Compound	Space group	Case	measured	Method	Remark	Result
TaRuRhGa	I-4m2	Zn substituting for Ga, 1 in 8	-	DFT-r2SCAN	-	lattice constant a 4.170 Å; c lattice constant 6.743 Å; average of the 12 shortest interatomic distances from the doping site 2.767 Å; relative change in volume per atom -0.130 %
dipotassium ditungstate (K2W2O7)	P2_1/c	(010)-oriented surface, 6.9 Å thick layer	-	DFT-HSE06	-	E_vac − E_CBM 2.65 eV
URbO3	Pm-3m	-	-	LDA+U+SOC	-	net spin moment 0.12 μB per atom
VRuCoGa	F-43m	(110) surface, 8.2 Å film	-	DFT-r2SCAN	doubtful	mean density of states in a window of roughly ±0.2 eV centred on E_F 0.572 states/eV per atom; spin polarization near the Fermi level 5.16 %; maximum site-projected spin moment 1.320 Bohr magnetons
dihafnium silicide (Hf2Si)	I4/mcm	Nb(Hf), 1-in-16 replacement	-	DFT-r2SCAN	-	lattice constant a 6.528 Å; c lattice constant 5.168 Å; average of the 15 shortest interatomic distances from the doping site 3.142 Å; relative change in volume per atom -0.929 %
IrFe3	Pmmn	-	-	PET-OMat-S (machine-learned potential)	-	enthalpy of formation -0.01 eV per atom
BiYO3	R-3	(0001)-oriented surface, 9.8 Å thick layer	BiYO3 (defective fluorite-type cubic, Fm-3m): smallest direct gap = 3.6 eV (film, spectroscopic ellipsometry and optical transmission)	DFT-PBEsol	-	calculated smallest valence-to-conduction band gap at the same k-point 2.616 eV
HfNi11P	C2/m	neutral Ni vacancy (next to 8 Ni and 2 P), 26-atom cell	-	DFT-r2SCAN	-	average outward displacement of the defect's nearest neighbors -0.088 Å; greatest distance moved by any host atom 0.140 Å